According to r2SCAN+U, MnCu$_7$GdLa$_{23}$O$_{48}$ in Cm, monoclinic has a K$_0$ of 128 GPa.
According to DFT-r2SCAN, Mo$_4$TaHfMg$_{13}$CuN$_{20}$ in P2$_1$, monoclinic has a K$_0$ of 126 GPa.
According to DFT-r2SCAN, Rh3Zn4 in R-3 has a K$_0$ of 181 GPa.
At the DFT-r2SCAN level, calcite-type InBO3 in R-3c shows a K$_0$ of 174 GPa. As measured, it has a bulk modulus of 158 GPa (synchrotron powder XRD in a diamond anvil cell at room temperature).
According to DFT-r2SCAN, Zn$_2$La$_2$O$_5$ in Ima2, orthorhombic has a K$_0$ of 140 GPa.
According to DFT (LDA), InNi$_3$Zr$_3$Sb$_2$ in Imm2, orthorhombic has a K$_0$ of 145 GPa.
At the DFT-r2SCAN level, Hf$_{12}$MgN$_6$S$_{12}$ in P-31m, trigonal shows a K$_0$ of 98 GPa.
At the DFT-r2SCAN level, ordered CsMg$_4$Sb$_{0.375}$As$_{2.625}$ in P4mm, tetragonal shows a K$_0$ of 29 GPa.